Simulation summary

RPA@PBEsol gives FeCo2Rh (I-4m2) (remark: doubtful: it includes the strain energy of another functional's geometry) a formation energy per atom of 0.04 eV per atom. DFT (r2SCAN) predicts that MgRhCo2C (P4/mmm) (biaxially strained by +2.25% in the (001) plane) (remark: doubtful) has a V/N of 12.1 Å³/atom. hybrid DFT (HSE06) predicts that FeGa3 (P42/mnm) (+0.75% uniaxial strain along [100]) has a length of lattice vector c of 6.441 Å, a density of 7.088 g/cm³, a mean nearest-neighbor separation of 2.357 Å, a minimum first-shell distance around Fe of 2.339 Å, a longest Fe bond length in the first coordination shell of 2.749 Å and a mean ε_trans of -0.206 %. Experimentally, unstrained FeGa3 (tetragonal, P42/mnm) has a = 6.267, c = 6.56 Å (powder XRD). DFT-LDA predicts that HfRh (P4/mmm) has an electronic density of states near the Fermi level (within about 0.2 eV) of 0.939 states/eV per atom and a Fermi-surface average of vF of 5.132 10⁵ m/s. DFT (r2SCAN) predicts that V8Zn (I4/mmm) (+0.5% [100] uniaxial strain) has an energy relative to the unstrained structure of -0.140 meV atom⁻¹ and a uniaxial stress (tension positive) of -0.140 GPa. HSE12s predicts that Ba2WO5 (Pnma) has a calculated Eg (direct) of 4.510 eV. When Ba2WO5 (Pnma) is measured, the band gap is 3.9 eV (powder, UV-vis diffuse reflectance). hybrid DFT (HSE06) gives TeSe3O (P1) (+4.5% [010] uniaxial strain) a calculated Eg (direct) of 1.952 eV. DFT (PBEsol) gives Ba2SrTi3O9 (Amm2) (biaxially strained by -4.5% in the (010) plane) a V/N of 11.7 Å³/atom. MACE-MPA-0 (machine-learned potential) gives Ca2RuAgO6 (R3) an elastic modulus C44 of 21.69 GPa, a polycrystalline Poisson's ratio ν (Hill average) of 0.300, a longitudinal sound speed in the polycrystalline material of 4.287 km/s, an aggregate shear-wave velocity VS of 2.292 km/s and an elastic Debye temperature θD of 312.4 K. DFT (PBEsol) gives Cr2TaZrC4 (P2/m) (remark: not the ground state; without LO-TO splitting) a highest Γ-point phonon frequency of 694 cm⁻¹. optB88-vdW predicts that Pb3O4 (Pbam) (+1% [100] uniaxial strain) has a harmonic mean of the directional hole effective masses of 0.589 m0. DFT (r2SCAN) predicts that ScWO4 (I41/a) (on the lattice of LuWO4) (remark: doubtful: the average over energy may be far from the value at the Fermi level itself, and can even change the other way) has an electronic density of states near the Fermi level (within about 0.4 eV) of 0.459 states/eV per atom. r2SCAN+D3(BJ) predicts that BiSF (P63mc) (lattice fixed to that of BiSeF) has a bulk modulus of 21 GPa. RPA@r2SCAN predicts that B2 LaIn has a formation energy per atom of -0.55 eV per atom. PET-MAD-S 1.6+D3(BJ) (machine-learned potential) gives CaSrSTe (R3m) a V/N of 29.2 Å³/atom. DFT (PBEsol) gives Pb3Hg2Zn3S8 (P3m1) an electron effective mass of 0.57 m0.